Computed values

GGA-PBEsol run on SbBiSeTe₂, 2D slab (remark: doubtful) finished: VBM depth below vacuum = 5.14 eV
PBE+D3(BJ) run on Sb4S4BrI3 in Pm, +0.5% uniaxial strain along [001] finished: m_e* = 0.35 m_e
SCAN run on SrMg2P2 in P-3m1 finished: m_e* = 0.40 m_e
MACE-MPA-0 (machine-learned potential) run on rutile titanium dioxide in P4₂/mnm, -2% uniaxial strain along [001] finished: minimum optical phonon frequency ω_min at the Γ point (imaginary modes negative) = 22.89 1/cm
GLLB-SC run on Mo₄S₃Se₂Te₃ in Pm finished: directionally averaged hole effective mass (harmonic mean) = 1.492 m_e
GGA-PBE run on α-silicon nitride, +2.4% biaxial strain in the (11-20) plane, other dimensions held finished: theoretical direct band gap = 4.438 eV [experimental value: unstrained Si3N4 (P31c): optical gap = 5.6 eV (powder, diffuse reflectance edge)]
r²SCAN run on Hg₂Zn₂SSe₃ in Pm finished: density ρ = 6.601 g cm⁻³, ⟨d_NN⟩ = 2.456 Å, unit-cell parameter a = 6.833 Å, cell length b = 4.125 Å, unit-cell parameter c = 7.147 Å, angle between the a and c axes of the conventional cell = 90.04 deg
WC run on Cu₂InGaO₄ in P3̄m1 finished: volume per atom = 12.2 Å³/atom
WC run on LaYAl₂O₆ in P3m1 (remark: doubtful: it includes the strain energy of another functional's geometry) finished: ΔH_f = -2.93 eV atom⁻¹
r²SCAN run on Co₂VAsO₇ in Cm finished: largest on-site spin moment = 2.690 μ_B
revTPSS run on Ca₂TiSnO₆ in Pmm2 finished: theoretical VBM–CBM gap = 2.78 eV
GGA-PBEsol run on AlTaP₂Cl₂ in P2/m finished: density ρ = 5.152 g cm⁻³, ⟨d_NN⟩ = 2.335 Å, unit-cell parameter a = 5.307 Å, cell length b = 3.328 Å, unit-cell parameter c = 6.512 Å, angle between the a and c axes of the conventional cell = 107.2 deg